Calculated properties

rhombohedral TiBiFe2O6 (space group R3) by CHGNet 0.3.0 (machine-learned potential) -> volume 12.1 Å³/atom
orthorhombic SiO2 (space group Pna2_1), +3.6% uniaxial strain along [001], other dimensions held by Tersoff (force field) -> energy relative to the unstrained cell 7.536 meV/atom, uniaxial stress, positive in tension 4.314 GPa
orthorhombic ordered Hf0.75Zr0.25O2 (space group Amm2) by DFT-PBE -> formation energy -3.49 eV/atom
3C-SiC (space group F-43m), +3% biaxial strain in the (001) plane, other dimensions held by non-SCC DFTB (tight binding) (remark: without LO-TO splitting) -> highest zone-center phonon 550 cm-1 [measured: unstrained SiC (3C (zinc blende), F-43m): highest zone-centre phonon 797.5 cm⁻¹ (292 K, FTIR reflectance)]
tetragonal Ti2PdZn (space group P4/mmm), -3% biaxial strain in the (001) plane by DFT-PBEsol -> lowest optical phonon at the zone centre (negative if imaginary) 99.42 cm⁻¹
orthorhombic ordered SrHf0.5Ti0.5O3 (space group Amm2), -2.4% uniaxial strain along [100] by DFT-PBEsol (remark: doubtful) -> electron effective mass 2.24 m_e
tetragonal AlAsO4 (space group I-4), -0.8% biaxial strain in the (001) plane by DFT-PBE (remark: doubtful) -> hole mass (harmonic mean over directions) 5.818 m_e
orthorhombic Na4SbTaAs4 (space group I222) by MS2 -> theoretical smallest direct gap 1.377 eV
monoclinic Ru3Co2Cu (space group Pm), -3% uniaxial strain along [010] by DFT-PBE -> volume 12.5 Å³/atom
cubic GeTi (space group Pm-3m) by BLYP -> theoretical band gap 0.00 eV
SnPbF8, 2D sheet by DFT-r2SCAN -> ionization potential 10.86 eV
GeSe, sheet, -1.6% uniaxial strain in its plane, at right angles to a shortest lattice vector by LAK -> electron effective mass 0.33 m_e
Ag2Li3F5 (space group I4/mmm), at 3 GPa by DFT-PBEsol -> change in volume -3.766 %
rhombohedral ordered GaP0.25As0.75 (space group R3m) by PET-OMat-S (machine-learned potential) -> volume 23.1 Å³/atom
tetragonal Ba2HfO4 (space group I4/mmm) by DFT-PBE -> theoretical smallest direct gap 3.657 eV
tetragonal TeSe3 (space group P4/mmm), -0.8% uniaxial strain along [001] by DFT-r2SCAN (remark: doubtful) -> density of states within about 0.2 eV of the Fermi level 0.499 states/eV per atom
cubic SrTiO3 (space group Pm-3m), +1% biaxial strain in the (110) plane by GW (G0W0 from PBE) -> theoretical band gap 3.10 eV [measured: unstrained SrTiO3 (cubic perovskite, Pm-3m): band gap 3.2 eV]
trigonal ordered AlP0.5As0.5 (space group P3m1), +2.4% shear strain between [0001] and [1-100] by GLLB-SC (remark: doubtful) -> electron effective mass 0.37 m_e
B6N5P (space group Cm), +1.2% biaxial strain in the (001) plane by GFN1-xTB (tight binding) -> hole mass (harmonic mean over directions) 0.603 m_e, energy relative to the unstrained cell 4.542 meV/atom, mean in-plane stress, positive in tension 8.546 GPa
Al5InGa2N2As6 (space group Pm) by GFN1-xTB (tight binding) -> volume 19.3 Å³/atom
matlockite-type BaFBr (space group P4/nmm) by HSE06@PBE -> theoretical band gap 5.98 eV [measured: optical gap 7.6 eV (excitation spectrum threshold)]
NaCl-type LaAs by DFT (LDA) -> volume 27.9 Å³/atom [measured: volume 29.09 Å³/atom (diffraction)]
tetragonal SrHfO3, +2.25% uniaxial strain along [100], other dimensions held by HSE06@PBE -> theoretical band gap 5.69 eV [measured: unstrained SrHfO3 (cubic perovskite, Pm-3m): band gap 6.1 eV]
hexagonal VSe (space group P6_3/mmc) by DFT (LDA) (remark: not the ground state) -> magnetic moment 1.02 μB/atom